Simulation summary

- AlCoRuHf [F-43m], (110) surface, 8.6-Å-thick slab: HISS calculated band gap 0.00 eV
- B2 neptunium monoarsenide, (110) surface, 12.1-Å-thick slab: DFT-PBEsol mean distance to the nearest neighbour 2.934 Å, distance between the film's outermost nuclei 10.05 Å, shortest distance between two atoms 2.870 Å
- Hf5TiSi4 [P4/m]: MS2 density of states within about 0.4 eV of the Fermi level 0.711 states/eV per atom
- YSr<sub>2</sub>SbO<sub>6</sub> [R-3]: DFT-HSE06 lattice constant a 5.860 Å, lattice constant c 14.14 Å, density 5.707 g/cm³, mean distance to the nearest neighbour 2.115 Å, shortest distance between two atoms 1.982 Å
- CaZnO2 [Pnma], neutral O vacancy (5-fold site), 32-atom cell, from the pure elements: DFT-r2SCAN defect formation energy 4.56 eV
- kawazulite (Bi<sub>2</sub>Te<sub>2</sub>Se), Cd-for-Bi substitution (Cd<sub>Bi</sub>), 1 in every 14 substituted: SG4 calculated widest gap near the Fermi level 0.438 eV, calculated gap between filled and empty levels 0.000 eV [observed: undoped Bi2Te2Se (kawazulite, rhombohedral tetradymite-type, R-3m): band gap 0.3 eV (single crystal, 295 K, infrared reflectance with Kramers-Kronig analysis)]
- GaZnAu<sub>2</sub>Sr [I-4m2], In-for-Ga substitution (In<sub>Ga</sub>), 1 in every 5 substituted: PET-OMat-S (machine-learned potential) substitution energy 0.10 eV
- PtTa<sub>2</sub> [I4/mcm]: PET-MAD-S 1.6 (machine-learned potential) lowest optical phonon at the zone centre (negative if imaginary) 74.11 cm⁻¹
- Ir<sub>3</sub>Ca<sub>2</sub>O<sub>8</sub> [R-3m], Ag-for-Ca substitution (Ag<sub>Ca</sub>), 1 in every 4 substituted: DFT-r2SCAN substitution energy 6.78 eV
- NaMgSb [P4/nmm], Cd substituting for Na, 25% Cd: DFT-HSE06 calculated gap between filled and empty levels 0.000 eV
- avogadrite (potassium borofluoride), (100) surface, 13.0-Å-thick slab: PET-MAD-S 1.6 (machine-learned potential) surface energy 0.28 J/m²
- CrCsTe<sub>2</sub> [R-3m], (11-20) surface, 6.2-Å-thick slab: HSEsol (remark: doubtful: it includes the strain energy of another functional's geometry) surface energy 0.37 J/m²